Compound & Space group & System & experiment & Theory & Result \\
\hline
2H-ZnS & - & - & band gap 3.91 eV (2H, 2 K, gap at Gamma) & DD-r²SCANH with spin-orbit coupling & calculated band gap 4.1 eV \\
HfZrCl8 & P2 & - & - & r²SCAN+rVV10 & bulk modulus 13 GPa \\
Ga2Te5 & C2/m & - & - & r²SCAN+rVV10 & volume 32 Å³ per atom \\
MgLa$_{2}$SiO$_{6}$ & R$\bar{3}$, No. 148 & (11$\bar{2}$0) slab & - & DFT (PBEsol) & surface energy 1.2 J/m² \\
RuTeSe & Pmn21 & (110) surface & - & r2SCAN meta-GGA & surface energy 0.8 J/m² \\
AgThNb2O3N3 & R3 & - & - & HSE06 hybrid DFT & magnetic moment 0.0 μB per atom \\
NdNbO4 & P2/c & - & - & r²SCANh, of the electrons alone, at long wavelengths & birefringence 0.102; refractive index 2.083 \\
cubic In$_{5}$AgS$_{8}$ & - & temperature: 300 & In5AgS8 (alloy, Fd-3m): thermal conductivity 2.6 W/(m K) (300 K, absolute steady-state method) & r2SCAN meta-GGA & lattice thermal conductivity in its best direction at 300 K by the Boltzmann equation in r2SCAN 2.29 W/(m K); mean lattice thermal conductivity with one isotope of each element at 300 K by the Boltzmann equation in r2SCAN 2.29 W/(m K); share of the heat-carrying phonons' scattering that is by four-phonon collisions at 300 K by the Boltzmann equation in r2SCAN 9.4 %; free path beyond which half of the heat is carried at 300 K by the Boltzmann equation in r2SCAN 56.7 nm; lattice thermal conductivity along a at 300 K by the Boltzmann equation in r2SCAN 2.29 W/(m K); lattice thermal conductivity along b at 300 K by the Boltzmann equation in r2SCAN 2.29 W/(m K) \\
CdCs$_{4}$Te$_{3}$ & P4$_{2}$/mnm, No. 136 & - & - & r²SCAN+rVV10 & magnetic moment 0.0 μB per atom \\
Al2Si7C7N2 & Cmc21 & - & - & HSE06 hybrid DFT & calculated least direct gap 3.82 eV \\
La$_{3}$SrKTe$_{10}$ & I4mm, No. 107 & - & - & rev-vdW-DF2 & formation energy -1.2 eV per atom \\
Zr4Nb4Ni & C2/m & - & - & r2SCAN meta-GGA & spread of the superconducting gap over the Fermi surface in r2SCAN, with any correction for spin-orbit coupling 26 %; London penetration depth without defects in r2SCAN, with any correction for spin-orbit coupling 94 nm; coherence length without defects 9 nm; product of λ and the phonons' mean square energy in r2SCAN, with any correction for spin-orbit coupling 294 meV²; logarithmic mean energy of the phonons that couple in r2SCAN, with any correction for spin-orbit coupling 12.4 meV \\
TiP$_{2}$O$_{7}$ & Pa$\bar{3}$, No. 205 & - & - & Meep, on r²SCAN with the gap of HSE06 & wire grid's extinction ratio at 193 nm 6.5 dB; wire grid's transmittance at 193 nm 41 % \\
WNbCsO$_{6}$ & Cc, No. 9 & - & - & r2SCAN meta-GGA & bulk modulus 102 GPa \\
Co$_{2}$Sr$_{2}$Ba$_{3}$N$_{4}$ & P2$_{1}$/c, No. 14 & - & - & r2SCAN meta-GGA & formation energy -0.6 eV per atom \\
CuBe & Pm-3m & - & - & revTPSS & magnetic moment 0.0 μB per atom \\
Ge1 I1 P1 Sn4 & I-4, No. 82 & (100)-oriented surface & - & r2SCAN meta-GGA & surface energy 0.3 J/m² \\
AlYO$_{3}$ & P6$_{3}$cm, No. 185 & - & AlYO3 (GdFeO3-type perovskite, Pnma): bulk modulus 192 GPa (isothermal, from high-pressure compression) & r2SCAN meta-GGA & bulk modulus 181 GPa \\
Sn2S3 & R-3m & - & Sn2S3 (ottemannite, Pnma): density 4.87 g/cm³ (synthetic) & vdW-DF-cx & density 4.88 g/cm³; energy above competing phases 49 meV/atom; states at Fermi level 0.26 per eV per atom \\
CoMg$_{2}$H$_{6}$ & Fm$\bar{3}$m, No. 225 & - & - & r2SCAN meta-GGA & volume 7 Å³ per atom \\
Sc$_{3}$SeS$_{2}$ & Fddd, No. 70 & - & - & r2SCAN meta-GGA & shear modulus 55 GPa; Young's modulus 140 GPa \\
Sr4PtAs2 & I-42d & temperature: 900, bands: hse06, carriers: electrons, doping: 19 & - & phonons at Γ and the response to a field (r²SCAN+rVV10) & static permittivity, as AMSET was given it 22.8; polar phonon's effective energy 18 meV \\
Ir$_{2}$Os$_{2}$LaSrSi$_{4}$ & P4mm, No. 99 & - & - & r²SCAN, with independent particles & film's extinction coefficient k at 193 nm 1.82; film's refractive index n at 193 nm 2.03; thickness for an optical density of 3 at 193 nm 58 nm \\
AgCu$_{3}$ & P4/nmm, No. 129 & - & - & Meep, on r²SCAN & wire-grid extinction ratio at 248 nm 19.4 dB; wire-grid transmittance at 248 nm 42 % \\